DFT results

## TaRu [P4/mmm]
DFT-r2SCAN results
density of states within about 0.2 eV of the Fermi level: 0.912 states/eV per atom
mean Fermi velocity: 5.144 10⁵ m/s

## CsMn2P2 [I4/mmm, #139], under biaxial strain of +1.6% in the (001) plane
PW91 results
density of states within about 0.2 eV of the Fermi level: 0.771 states/eV per atom
spin polarisation near the Fermi level: -74.08 %
largest spin moment on one atom: 1.741 μB
energy relative to the unstrained cell: 3.428 meV/atom
mean in-plane stress, positive in tension: 1.608 GPa
expt.: unstrained CsMn2P2 (I4/mmm): ordered moment = 2.94 μB (for Mn, 3.5 K, neutron powder diffraction)

## 1T-PtSe2, under biaxial strain of -1% in the (0001) plane
vdW-DF-cx results
density of states within about 0.2 eV of the Fermi level: 0.214 states/eV per atom
energy relative to the unstrained cell: 2.107 meV/atom
mean in-plane stress, positive in tension: -1.654 GPa

## Cd2Zn2S3Te [Pmmm]
DFT-r2SCAN results
density of states within about 0.2 eV of the Fermi level: 0.121 states/eV per atom

## PbAl [R-3m]
DFT-r2SCAN results
remark: doubtful: the k-mesh, or the interpolation on it, may be too coarse
density of states within about 0.2 eV of the Fermi level: 0.448 states/eV per atom
mean Fermi velocity: 13.14 10⁵ m/s

## Mn3Sn [P63/mmc], spins ferromagnetic
DFT-PBE results
remark: doubtful
density of states within about 0.2 eV of the Fermi level: 0.892 states/eV per atom
spin polarisation near the Fermi level: 15.05 %

## LiSc2Ga2 [P4/mbm, #127]
DFT-r2SCAN results
density of states within about 0.2 eV of the Fermi level: 0.686 states/eV per atom

## AgAu2Sn [F-43m, #216], at the lattice parameters of AgCu2Sn
DFT-PBEsol results
density of states within about 0.2 eV of the Fermi level: 0.231 states/eV per atom
mean Fermi velocity: 10.56 10⁵ m/s

## TaMoC2 [P4/mmm, #123]
DFT-PBE results
density of states within about 0.2 eV of the Fermi level: 0.463 states/eV per atom
mean Fermi velocity: 6.871 10⁵ m/s
shear modulus (Hill average): 205.9 GPa
Young's modulus (Hill average): 512.2 GPa
elastic constant C11: 601.9 GPa
elastic constant C12: 282.9 GPa

## HfTi2Si2 [I4/mmm, #139]
DFT-PBE results
density of states within about 0.2 eV of the Fermi level: 0.685 states/eV per atom

## TiGeSi [C2/c], +0.8% biaxial strain in the (001) plane
BLYP results
density of states within about 0.2 eV of the Fermi level: 0.379 states/eV per atom
energy relative to the unstrained cell: 1.222 meV/atom
mean in-plane stress, positive in tension: 1.351 GPa

## CdSnSbBi [R3m], +1.5% biaxial strain in the (0001) plane, other dimensions held
DFT-PBEsol results
density of states within about 0.2 eV of the Fermi level: 0.191 states/eV per atom
energy relative to the unstrained cell: 4.683 meV/atom
mean in-plane stress, positive in tension: 1.442 GPa

## MnCoS2 [R-3m, #166], ε_[0001] = -1%, uniaxial
TPSS results
density of states within about 0.2 eV of the Fermi level: 0.557 states/eV per atom
mean Fermi velocity: 4.263 10⁵ m/s
spin polarisation near the Fermi level: -3.52 %
largest spin moment on one atom: 3.923 μB

## dhcp Ag, ε_[1-100] = -0.75%, uniaxial
DFT-PBE results
density of states within about 0.2 eV of the Fermi level: 0.273 states/eV per atom
mean Fermi velocity: 13.58 10⁵ m/s

## W2MoGeSi5 [Cm, #8], under biaxial strain of +3% in the (100) plane
DFT-r2SCAN results
density of states within about 0.2 eV of the Fermi level: 0.095 states/eV per atom
energy relative to the unstrained cell: 39.09 meV/atom
mean in-plane stress, positive in tension: 14.40 GPa

## TaTi3Si4 [Pmmm, #47]
RPBE results
density of states within about 0.2 eV of the Fermi level: 0.601 states/eV per atom